Calculated properties

Formula; Symmetry; Case; Functional; Result; expt.
PdTiTeO6; P312; -; DFT (r2SCAN); theoretical min. direct gap 1.66 eV; -
Mn3O4 (manganomanganic oxide); No. 63; -; DFT (r2SCAN); ΔH_f -2.00 eV per atom; Mn3O4 (α, I41/amd): formation enthalpy -1387.2 kJ/mol (298 K)
EuWON2; No. 123; -; DFT (r2SCAN); volume 12.4 Å³ per atom; -
Ag4Ni5O10; P3m1; -; DFT (r2SCAN); total magnetic moment per atom 0.21 μB per atom; -
HfTaNbO7; No. 1; no spin; r2SCAN+rVV10; ΔH_f -3.26 eV per atom; -
RbCd3RhO5; No. 10; -; DFT (r2SCAN); compression modulus 131 GPa; -
NaBF4 (sodium borofluoride); No. 88; -; r2SCAN0; ΔH_f -3.26 eV per atom; NaBF4 (Cmcm): formation enthalpy -1844.7 kJ/mol (298 K)
antiperovskite Ca3SbN; -; -; diffusion Monte Carlo on cohesion (with LDA's fixed nodes, against r2SCAN); DMC correction to E_coh -0.22 eV per atom; -
SrBe2(PO4)2; No. 150; -; hybrid DFT (HSE06); theoretical min. direct gap 7.90 eV; -
SrMnO2; No. 166; -; r2SCAN+U; "Debye velocity v_D 3.06 km s⁻¹; maximum speed of sound in any direction 6.32 km s⁻¹; slowest speed of sound in any crystal direction 1.91 km s⁻¹; acoustic impedance Z (polycrystal) 30.2 MRayl; Cahill's glass limit of the phonon thermal conductivity at 300 K 0.96 W/m·K"; -
HfVW; No. 74; -; DFT-PBE; "modulus of rigidity 54.9 GPa; tensile modulus 150 GPa"; -
ZrO2 (zirconium(IV) oxide); No. 194; -; DFT-PBE; theoretical min. direct gap 4.28 eV; ZrO2 (monoclinic, P21/c): smallest direct gap 5.3 eV (electron energy loss spectroscopy)
TcMnSi2; P21; -; DFT-PBEsol; volume 12.3 Å³ per atom; -
rhombohedral cesium trichlorogermanate; -; start: r²SCAN; G0W0 from r2SCAN; "minimum direct gap from r²SCAN-based G₀W₀ 3.39 eV; smallest vertical gap minus band gap by single-shot GW on r2SCAN orbitals 0.00 eV"; -
PrSb2O4I; No. 123; -; DFT-PBE; "mass per unit volume 6.38 g/cm3; decomposition energy ΔE_d (compound minus competing phases) 35 meV atom⁻¹"; -
Yb2O3 (ytterbium sesquioxide); No. 164; -; r2SCAN+D4; "largest site-resolved magnetic moment 0.91 Bohr magnetons; saturation magnetic polarisation J_s 0.00 T; energy of the lowest non-ferromagnetic order relative to the ferromagnetic state -2 meV per magnetic atom"; Yb2O3 (Ia-3): ordered moment 1.86 μB (for Yb, 1.25 K, site II)
Li2MnOS; No. 51; -; DFT (r2SCAN); "mass per unit volume 3.18 g/cm3; decomposition energy ΔE_d (compound minus competing phases) 12 meV atom⁻¹; cohesive energy per atom 4.09 eV per atom"; -
DyNiGe3; No. 65; -; DFT (r2SCAN); volume 17.7 Å³ per atom; -
LaO(NO3) (lanthanum oxide nitrate); No. 59; -; r2SCAN+D4; ΔH_f -1.84 eV per atom; -
Li5AsTe; No. 194; -; r2SCAN+rVV10; total magnetic moment per atom 0.00 μB per atom; -
Tl2AgPdF6; No. 225; -; DFT (r2SCAN); total magnetic moment per atom 0.10 μB per atom; -
Ta3O7F; No. 35; -; DFT (r2SCAN); theoretical band gap 2.55 eV; -
LiIr; No. 187; -; DFT-PBE; ΔH_f -0.24 eV per atom; -
CsTbSiS4; No. 19; -; r2SCAN+rVV10; ΔH_f -1.70 eV per atom; -